HSE06+D3 gives C12H8N4S2 in P2_1/c, No. 14 a cell volume per atom of 10.8 Å³/atom. Measurements on ThC (Fm-3m) find a volume of 24.46 Å³/atom (diffraction). DFT-r2SCAN predicts that ThC in C2/m, No. 12 has a cell volume per atom of 20.0 Å³/atom. DFT-r2SCAN gives SrMoSiO6 in P-31c, No. 163 a cell volume per atom of 12.7 Å³/atom. vdW-DF3-opt2 predicts that Sb2Te3 in R-3m, No. 166 has a cell volume per atom of 32.8 Å³/atom. vdW-DF-cx predicts that Ac2NI3 in C2/m has a cell volume per atom of 35.3 Å³/atom. DFT-r2SCAN gives ScNi2Ge2 in I4/mmm, No. 139 a cell volume per atom of 14.9 Å³/atom. DFT-r2SCAN gives MgCoSnS3 in Pnma, No. 62 a cell volume per atom of 22.4 Å³/atom. r²SCAN+rVV10 predicts that SrC3 in C2/m, No. 12 has a cell volume per atom of 15.3 Å³/atom. DFT-r2SCAN predicts that CuThNTe in P4/nmm, No. 129 has a cell volume per atom of 20.3 Å³/atom. DFT-r2SCAN predicts that Ti3Ge in Fm-3m has a cell volume per atom of 16.0 Å³/atom. DFT-r2SCAN predicts that ZnRh2O5 in Cc, No. 9 has a cell volume per atom of 10.6 Å³/atom. r²SCAN+rVV10 gives KNbMoO6 in Cc a cell volume per atom of 15.7 Å³/atom.